DFT results

At the HSE06 level, Al₃Ru (P4₂/mnm, tetragonal) shows a lattice contribution to the thermal conductivity at 300 K, maximum over all directions (Boltzmann transport, HSE06) of 9.65 W m⁻¹ K⁻¹. According to HSE06+D3, Bi3Te2Se (P-3m1) (temperature: 300) (remark: without scattering by electrons; metallic, and in good metals electrons carry most of the heat; the lattice part leaves out scattering by electrons, so may be too high) has a lattice contribution to the thermal conductivity at 300 K, maximum over all directions (Boltzmann transport, HSE06) of 2.27 W m⁻¹ K⁻¹, an average lattice thermal conductivity without isotope scattering at 300 K from the Boltzmann transport equation using HSE06 of 1.85 W m⁻¹ K⁻¹, an a-axis lattice thermal conductivity at 300 K (BTE, HSE06) of 2.27 W m⁻¹ K⁻¹, a lattice thermal conductivity along the b axis at 300 K from the Boltzmann transport equation with HSE06 of 2.27 W m⁻¹ K⁻¹ and a c-axis lattice thermal conductivity at 300 K from the Boltzmann transport equation with HSE06 of 0.98 W m⁻¹ K⁻¹. According to HSE06, chalcopyrite silver indium ditelluride (temperature: 300) has a lattice contribution to the thermal conductivity at 300 K, maximum over all directions (Boltzmann transport, HSE06) of 2.43 W m⁻¹ K⁻¹, an average lattice thermal conductivity without isotope scattering at 300 K from the Boltzmann transport equation using HSE06 of 2.36 W m⁻¹ K⁻¹, a HSE06-BTE ratio of four-phonon to total scattering for heat-conducting modes at T = 300 K of 25.6 %, a phonon mean free path at 50% cumulative lattice thermal conductivity at 300 K (BTE, HSE06) of 177.1 nm, an a-axis lattice thermal conductivity at 300 K (BTE, HSE06) of 2.32 W m⁻¹ K⁻¹ and a lattice thermal conductivity along the b axis at 300 K from the Boltzmann transport equation with HSE06 of 2.32 W m⁻¹ K⁻¹. Measurements on AgInTe2 (I-42d) find a thermal conductivity of 0.015 W/(cm K) (chalcopyrite). According to HSE06, orthorhombic perovskite praseodymium indate has a lattice contribution to the thermal conductivity at 300 K, maximum over all directions (Boltzmann transport, HSE06) of 3.56 W m⁻¹ K⁻¹. At the HSE06 level, scheelite-type CaMoO4 (I41/a) (temperature: 300) shows a lattice contribution to the thermal conductivity at 300 K, maximum over all directions (Boltzmann transport, HSE06) of 3.00 W m⁻¹ K⁻¹, an average lattice thermal conductivity without isotope scattering at 300 K from the Boltzmann transport equation using HSE06 of 2.93 W m⁻¹ K⁻¹, a HSE06-BTE ratio of four-phonon to total scattering for heat-conducting modes at T = 300 K of 7.8 %, a phonon mean free path at 50% cumulative lattice thermal conductivity at 300 K (BTE, HSE06) of 9.2 nm, an a-axis lattice thermal conductivity at 300 K (BTE, HSE06) of 3.00 W m⁻¹ K⁻¹ and a lattice thermal conductivity along the b axis at 300 K from the Boltzmann transport equation with HSE06 of 3.00 W m⁻¹ K⁻¹. Experiment gives it a thermal conductivity of 3.95 W/(m K) (in the basal plane, 295 K, quoted from Flournoy and Brixner 1965). At the HSE06 level, PtNiF₆ (R3̄, rhombohedral) (temperature: 300) (remark: without scattering by spins) shows a lattice contribution to the thermal conductivity at 300 K, maximum over all directions (Boltzmann transport, HSE06) of 12.13 W m⁻¹ K⁻¹, an average lattice thermal conductivity without isotope scattering at 300 K from the Boltzmann transport equation using HSE06 of 9.60 W m⁻¹ K⁻¹, an a-axis lattice thermal conductivity at 300 K (BTE, HSE06) of 8.29 W m⁻¹ K⁻¹, a lattice thermal conductivity along the b axis at 300 K from the Boltzmann transport equation with HSE06 of 8.29 W m⁻¹ K⁻¹ and a c-axis lattice thermal conductivity at 300 K from the Boltzmann transport equation with HSE06 of 12.13 W m⁻¹ K⁻¹. At the HSE06 level, CdAlSbS (R3m) shows a lattice contribution to the thermal conductivity at 300 K, maximum over all directions (Boltzmann transport, HSE06) of 10.40 W m⁻¹ K⁻¹. According to HSE06, NbLi₆CsO₆ (R3̄m, rhombohedral) has a lattice contribution to the thermal conductivity at 300 K, maximum over all directions (Boltzmann transport, HSE06) of 5.16 W m⁻¹ K⁻¹. At the HSE06 level, CuYBaS₃ (Cmcm, orthorhombic) shows a lattice contribution to the thermal conductivity at 300 K, maximum over all directions (Boltzmann transport, HSE06) of 3.59 W m⁻¹ K⁻¹. According to HSE06, hexagonal zinc metatitanate (temperature: 300) has a lattice contribution to the thermal conductivity at 300 K, maximum over all directions (Boltzmann transport, HSE06) of 5.99 W m⁻¹ K⁻¹, an average lattice thermal conductivity without isotope scattering at 300 K from the Boltzmann transport equation using HSE06 of 5.58 W m⁻¹ K⁻¹, a HSE06-BTE ratio of four-phonon to total scattering for heat-conducting modes at T = 300 K of 14.4 %, a phonon mean free path at 50% cumulative lattice thermal conductivity at 300 K (BTE, HSE06) of 29.0 nm, an a-axis lattice thermal conductivity at 300 K (BTE, HSE06) of 5.99 W m⁻¹ K⁻¹ and a lattice thermal conductivity along the b axis at 300 K from the Boltzmann transport equation with HSE06 of 5.99 W m⁻¹ K⁻¹. According to HSE06, Cs₂Te₃ (Cmc2₁, orthorhombic) has a lattice contribution to the thermal conductivity at 300 K, maximum over all directions (Boltzmann transport, HSE06) of 0.29 W m⁻¹ K⁻¹. According to HSE06, zinc fluorotitanate (ZnTiF₆) (R3̄, rhombohedral) has a lattice contribution to the thermal conductivity at 300 K, maximum over all directions (Boltzmann transport, HSE06) of 2.21 W m⁻¹ K⁻¹. According to HSE06, MnNiCuO₄ (P4₃22, tetragonal) (temperature: 300, grain: 20) (remark: without scattering by spins) has a lattice contribution to the thermal conductivity at 300 K, maximum over all directions (Boltzmann transport, HSE06) of 4.30 W m⁻¹ K⁻¹, an average lattice thermal conductivity without isotope scattering at 300 K from the Boltzmann transport equation using HSE06 of 3.36 W m⁻¹ K⁻¹, an a-axis lattice thermal conductivity at 300 K (BTE, HSE06) of 2.84 W m⁻¹ K⁻¹, a lattice thermal conductivity along the b axis at 300 K from the Boltzmann transport equation with HSE06 of 2.84 W m⁻¹ K⁻¹ and a c-axis lattice thermal conductivity at 300 K from the Boltzmann transport equation with HSE06 of 4.30 W m⁻¹ K⁻¹. At the HSE06 level, Nb₃TiO₆ (R3̄, rhombohedral) shows a lattice contribution to the thermal conductivity at 300 K, maximum over all directions (Boltzmann transport, HSE06) of 13.72 W m⁻¹ K⁻¹. According to HSE06, CdAg₂SiTe₄ (I4̄2m, tetragonal) (temperature: 300) has a lattice contribution to the thermal conductivity at 300 K, maximum over all directions (Boltzmann transport, HSE06) of 1.33 W m⁻¹ K⁻¹, an average lattice thermal conductivity without isotope scattering at 300 K from the Boltzmann transport equation using HSE06 of 1.28 W m⁻¹ K⁻¹, a HSE06-BTE ratio of four-phonon to total scattering for heat-conducting modes at T = 300 K of 22.4 %, a phonon mean free path at 50% cumulative lattice thermal conductivity at 300 K (BTE, HSE06) of 62.5 nm, an a-axis lattice thermal conductivity at 300 K (BTE, HSE06) of 1.33 W m⁻¹ K⁻¹ and a lattice thermal conductivity along the b axis at 300 K from the Boltzmann transport equation with HSE06 of 1.33 W m⁻¹ K⁻¹. At the HSE06 level, Ba2ZnTeO6 (Fm-3m) (temperature: 300) shows a lattice contribution to the thermal conductivity at 300 K, maximum over all directions (Boltzmann transport, HSE06) of 3.76 W m⁻¹ K⁻¹, an average lattice thermal conductivity without isotope scattering at 300 K from the Boltzmann transport equation using HSE06 of 3.78 W m⁻¹ K⁻¹, a HSE06-BTE ratio of four-phonon to total scattering for heat-conducting modes at T = 300 K of 15.5 %, a phonon mean free path at 50% cumulative lattice thermal conductivity at 300 K (BTE, HSE06) of 9.9 nm, an a-axis lattice thermal conductivity at 300 K (BTE, HSE06) of 3.76 W m⁻¹ K⁻¹ and a lattice thermal conductivity along the b axis at 300 K from the Boltzmann transport equation with HSE06 of 3.76 W m⁻¹ K⁻¹. At the HSE06 level, Zn₂SrAs₂ (P3̄m1, trigonal) shows a lattice contribution to the thermal conductivity at 300 K, maximum over all directions (Boltzmann transport, HSE06) of 5.10 W m⁻¹ K⁻¹. At the HSE06 level, In4Sb3As (I-42m) (temperature: 300) shows a lattice contribution to the thermal conductivity at 300 K, maximum over all directions (Boltzmann transport, HSE06) of 13.23 W m⁻¹ K⁻¹, an average lattice thermal conductivity without isotope scattering at 300 K from the Boltzmann transport equation using HSE06 of 12.91 W m⁻¹ K⁻¹, a HSE06-BTE ratio of four-phonon to total scattering for heat-conducting modes at T = 300 K of 14.0 %, a phonon mean free path at 50% cumulative lattice thermal conductivity at 300 K (BTE, HSE06) of 328.9 nm, an a-axis lattice thermal conductivity at 300 K (BTE, HSE06) of 13.23 W m⁻¹ K⁻¹ and a lattice thermal conductivity along the b axis at 300 K from the Boltzmann transport equation with HSE06 of 13.23 W m⁻¹ K⁻¹. According to HSE06, Ag4SiO4 (P42/n) has a lattice contribution to the thermal conductivity at 300 K, maximum over all directions (Boltzmann transport, HSE06) of 1.37 W m⁻¹ K⁻¹. At the HSE06 level, Cu₂BaO₃ (Cmmm, orthorhombic) (temperature: 300) (remark: without scattering by spins) shows a lattice contribution to the thermal conductivity at 300 K, maximum over all directions (Boltzmann transport, HSE06) of 7.79 W m⁻¹ K⁻¹, an average lattice thermal conductivity without isotope scattering at 300 K from the Boltzmann transport equation using HSE06 of 6.04 W m⁻¹ K⁻¹, an a-axis lattice thermal conductivity at 300 K (BTE, HSE06) of 7.79 W m⁻¹ K⁻¹, a lattice thermal conductivity along the b axis at 300 K from the Boltzmann transport equation with HSE06 of 6.96 W m⁻¹ K⁻¹ and a c-axis lattice thermal conductivity at 300 K from the Boltzmann transport equation with HSE06 of 3.27 W m⁻¹ K⁻¹. According to HSE06, Mn₃Ni₂O₈ (R3̄m, rhombohedral) (temperature: 300) (remark: without scattering by spins) has a lattice contribution to the thermal conductivity at 300 K, maximum over all directions (Boltzmann transport, HSE06) of 21.19 W m⁻¹ K⁻¹, an average lattice thermal conductivity without isotope scattering at 300 K from the Boltzmann transport equation using HSE06 of 16.97 W m⁻¹ K⁻¹, an a-axis lattice thermal conductivity at 300 K (BTE, HSE06) of 21.19 W m⁻¹ K⁻¹, a lattice thermal conductivity along the b axis at 300 K from the Boltzmann transport equation with HSE06 of 21.19 W m⁻¹ K⁻¹ and a c-axis lattice thermal conductivity at 300 K from the Boltzmann transport equation with HSE06 of 7.89 W m⁻¹ K⁻¹. At the HSE06 level, TmKO₂ (R3̄m, rhombohedral) shows a lattice contribution to the thermal conductivity at 300 K, maximum over all directions (Boltzmann transport, HSE06) of 12.87 W m⁻¹ K⁻¹. According to HSE06, KSi₂O₃N (P6₃22, hexagonal) has a lattice contribution to the thermal conductivity at 300 K, maximum over all directions (Boltzmann transport, HSE06) of 6.41 W m⁻¹ K⁻¹. According to HSE06, ordered In₀.₅Al₀.₅Sb (P4̄m2, tetragonal) (temperature: 300) has a lattice contribution to the thermal conductivity at 300 K, maximum over all directions (Boltzmann transport, HSE06) of 19.57 W m⁻¹ K⁻¹, an average lattice thermal conductivity without isotope scattering at 300 K from the Boltzmann transport equation using HSE06 of 18.29 W m⁻¹ K⁻¹, a HSE06-BTE ratio of four-phonon to total scattering for heat-conducting modes at T = 300 K of 15.2 %, a phonon mean free path at 50% cumulative lattice thermal conductivity at 300 K (BTE, HSE06) of 249.4 nm, an a-axis lattice thermal conductivity at 300 K (BTE, HSE06) of 19.57 W m⁻¹ K⁻¹ and a lattice thermal conductivity along the b axis at 300 K from the Boltzmann transport equation with HSE06 of 19.57 W m⁻¹ K⁻¹.